- rhombohedral Cd<sub>6</sub>S<sub>5</sub>Te in R3, rhombohedral, under 4.5 GPa: DFT-PBEsol computed lowest direct band-gap energy E<sub>dir</sub> 0.970 eV
- monoclinic B<sub>2</sub>S<sub>2</sub>O<sub>9</sub> in C2, monoclinic, (001) in-plane biaxial strain of +1%: r2SCAN+D3(BJ) harmonic average of the effective mass of holes over crystal directions 2.515 mₑ, strain energy per atom 0.830 meV/atom, mean in-plane stress σ<sub>∥</sub> (positive = tensile) 1.766 GPa
- orthorhombic Pt<sub>2</sub>GeSi in Pmma, orthorhombic: DFT (LDA) D(E) averaged from about 0.2 eV below to about 0.2 eV above E<sub>F</sub> 0.169 states/eV per atom
- Ta3MoC4 in I4/mmm: DFT-r2SCAN D(E) averaged from about 0.2 eV below to about 0.2 eV above E<sub>F</sub> 0.393 states/eV per atom, polycrystalline shear modulus in the Voigt-Reuss-Hill approximation 215.5 GPa, Hill-averaged Young's modulus 533.7 GPa, elastic stiffness c11 734.4 GPa, elastic stiffness c12 147.4 GPa, elastic stiffness c13 141.0 GPa
- cubic MgYCu<sub>4</sub> in F-43m, cubic: PET-MAD-S 1.6 (machine-learned potential) formation enthalpy -0.23 eV atom⁻¹
- Co5Al6 in Immm, +1.6% uniaxial strain along [100]: DFT-HSE06 computed band gap 0.00 eV
- stannite-type Cu<sub>2</sub>MnSnS<sub>4</sub>, -0.5% axial strain in the [001] direction: DFT-PBEsol mean transverse normal strain 0.195 %
- RbMnCl3 in Pm-3m: DFT (LDA) magnetization M 0.00 μB per atom
- rhombohedral Ba<sub>2</sub>LaSbO<sub>6</sub> in R-3, rhombohedral, (0001) in-plane biaxial strain of -1%: DFT-PBEsol lowest optical phonon frequency at Γ (imaginary shown as negative) -32.20 cm-1, one-third of the trace of the high-frequency dielectric tensor 4.370, n<sub>avg</sub> (long-wavelength limit, mean over directions) 2.090, refractive index difference n<sub>e</sub> − n<sub>o</sub> -0.022
- orthorhombic MgAgZn<sub>2</sub>Te<sub>4</sub> in Ama2, orthorhombic, at the lattice parameters of MgAgZn<sub>2</sub>Se<sub>4</sub>: DFT-HSE06 D(E) averaged from about 0.4 eV below to about 0.4 eV above E<sub>F</sub> 0.239 states/eV per atom
- tetragonal YPt<sub>2</sub>Ge<sub>2</sub> in P4/nmm, tetragonal, under 12 GPa: DFT-r2SCAN V/N 17.1 Å³/atom
- orthorhombic BaCr<sub>2</sub>O<sub>5</sub> in Pmmn, orthorhombic, +4.5% [001] uniaxial strain, lateral dimensions fixed: DFT-HSE06 magnetization M 0.00 μB per atom
- tetragonal Mg<sub>2</sub>Pt<sub>9</sub>Ru in P4/mmm, tetragonal: PET-OMat-S (machine-learned potential) bulk modulus 197 GPa
- orthorhombic MoNi<sub>3</sub> in Pmmn, orthorhombic, (001) in-plane biaxial strain of +2.4%: HSEsol V/N 11.5 Å³/atom [experiment: unstrained MoNi3 (Pmmn): volume = 11.90 Å³/atom (diffraction)]
- tetragonal BeCd<sub>3</sub>Te<sub>4</sub> in I-42m, tetragonal, sheared by +3.38% between the [100] and [001] axes: LC-ωPBE computed lowest direct band-gap energy E<sub>dir</sub> 6.294 eV
- hexagonal Zr<sub>4</sub>NiGaN<sub>2</sub> in P-6m2, hexagonal, (0001) in-plane biaxial strain of +1.5%: DFT-r2SCAN D(E) averaged from about 0.2 eV below to about 0.2 eV above E<sub>F</sub> 0.669 states/eV per atom, strain energy per atom 4.564 meV/atom, mean in-plane stress σ<sub>∥</sub> (positive = tensile) 3.509 GPa